Computed values

According to DFT-PBEsol, LuNbO4 [P2/c] (+0.75% biaxial strain in the (001) plane) has an energy relative to the unstrained cell of 0.914 meV/atom and a mean in-plane stress, positive in tension of 2.034 GPa.

At the MACE-MPA-0 (machine-learned potential) level, Fe$_{2}$Ni [I4/mmm] (+1.6% equibiaxial strain in (001), other strain components zero) shows an energy relative to the unstrained cell of 6.368 meV/atom and a mean in-plane stress, positive in tension of 5.316 GPa.

According to DFT-PBEsol, AlB$_{3}$N$_{3}$P [Cm] has a mean electron mass of 0.73 m_e.

At the DFT-PBEsol level, B-Ta$_{2}$O$_{5}$ (under +4.5% shear between [001] and [010]) shows a hole mass (harmonic mean over directions) of 4.063 m_e, an energy relative to the unstrained cell of 10.28 meV/atom and a shear stress of 6.031 GPa.

According to DFT-PBEsol, ScCu$_{2}$InO$_{4}$ [C2/m] (under biaxial strain of -3% in the (010) plane) has a longest distance from In to its first shell of neighbours of 2.156 Å and a strain normal to the (010) plane of 3.139 %.

At the DFT-PBEsol level, ordered Sn$_{0.5}$Si$_{0.5}$Se$_{2}$ [C2] (under biaxial strain of -3% in the (010) plane) shows a longest distance from Si to its first shell of neighbours of 2.298 Å and a strain normal to the (010) plane of 2.205 %.

According to PBE0, GaB$_{3}$P$_{4}$ [Cm] has a calculated band gap of 1.89 eV.

According to PBE+D3(BJ), InSe [R3m] has a volume of 29.0 Å³/atom.

According to DFT-PBE, Pb$_{2}$BiSbS$_{6}$ [C2/m] has a volume of 26.6 Å³/atom.

At the DFT-r2SCAN level, beta-Si$_{3}$N$_{4}$ (-3% strain along the [1$\bar{1}$00] axis, no transverse cell relaxation) shows a lowest optical phonon at the zone centre (negative if imaginary) of 169.8 cm⁻¹.

According to DFT-PBEsol, ordered InAs$_{0.75}$Sb$_{0.25}$ [Cm] has a volume of 29.7 Å³/atom.

According to Vashishta (force field), alpha-quartz SiO$_{2}$ (+2% [0001] uniaxial strain) has a volume of 12.7 Å³/atom. Experimentally, unstrained SiO2 (P3121) has a volume of 12.58 Å³/atom (diffraction).